First-principles data

monoclinic ZrO₂ [P2₁/c], -0.8% biaxial strain in the (010) plane by MACE-MPA-0 (machine-learned potential) => energy relative to the unstrained structure 1.233 meV per atom, mean in-plane normal stress in the tension-positive convention -1.979 GPa
NbSSe, isolated sheet by LDA => density of states N(E) averaged over approximately EF ± 0.2 eV 0.890 states/eV per atom
trigonal SnSi₃C₂Ge₂ [P3m1] by GFN1-xTB (tight binding) => atomic volume 15.9 Å³/atom
chalcopyrite SnCdAs₂ [I-42d] by PBEsol => unit cell dimension a 6.108 Å, unit cell dimension c 12.02 Å, mass density 5.645 g cm⁻³, average nearest-neighbor distance ⟨dNN⟩ 2.628 Å; vs measured: a = 6.094, c = 11.918 Å (chalcopyrite, x-ray diffraction), density 5.72 g/cm³ (chalcopyrite)
CaMn2SbBi [P3m1] by optB88-vdW => maximum spin magnetic moment on a single atom 3.501 Bohr magnetons
monoclinic IrTaO₄ [P2₁/c] by RPBE (remark: without LO-TO splitting) => top zone-centre optical mode 769 cm⁻¹
trigonal Al₂AsSb [P3m1], -2% biaxial strain in the (0001) plane by PBEsol => atomic volume 25.2 Å³/atom
CsCl-type AlRu by MS2 => density of states N(E) averaged over approximately EF ± 0.2 eV 0.809 states/eV per atom, ⟨vF⟩ 5.345 10⁵ m/s
SnSi3Ge4 [Amm2] by GFN1-xTB (tight binding) => atomic volume 24.1 Å³/atom
rhombohedral AlSc₂YN₄ [R3m] by PET-OMAD-S (machine-learned potential) => elastic stiffness constant C44 121.8 GPa, Poisson's ratio νH in the Hill approximation 0.234, polycrystalline longitudinal elastic wave velocity vl 8.664 km/s, transverse sound velocity vt of the polycrystalline aggregate 5.105 km/s, ΘD (elastic) 753.0 K
rhombohedral Mg₂SSe [R-3m], +1.2% biaxial strain in the (11-20) plane by HSE06@PBE => calculated energy band gap 2.80 eV
cubic double perovskite NbYBa₂O₆ by PBE => unit cell dimension a 8.520 Å, mass density 5.933 g cm⁻³, average nearest-neighbor distance ⟨dNN⟩ 2.235 Å; vs measured: a = 8.434 Å (295 K, powder XRD), density 6.11 g/cm³
rhombohedral VNaS₃ [R3c] by PBEsol => formation energy -0.75 eV per atom
monoclinic GaInS₃ [Cm], +1.5% biaxial strain in the (010) plane, other dimensions held by LDA => reciprocal of the direction-averaged inverse hole effective mass 0.977 m0, energy relative to the unstrained structure 4.095 meV per atom, mean in-plane normal stress in the tension-positive convention 2.225 GPa
tetragonal HfO₂ by PET-OMAD-S (machine-learned potential) => lowest optical-branch frequency at the BZ center (negative for an imaginary mode) 88.11 cm⁻¹
rhombohedral SnGe₇Si₂ [R3m], +2% biaxial strain in the (0001) plane by GFN1-xTB (tight binding) => calculated energy band gap 0.00 eV